Calculated properties

r2SCAN predicts that alpha-cristobalite SiO$_{2}$ has an average electronic dielectric constant of 2.20, an average static dielectric constant of 3.9, a mean polar optical phonon energy of 104 meV and a ⟨ħω_ph⟩ of 70 meV. As measured, SiO2 (P41212) has an electronic permittivity of 2.2 (along c) and a static permittivity of 3.81 (cristobalite, ceramic, microwave frequency).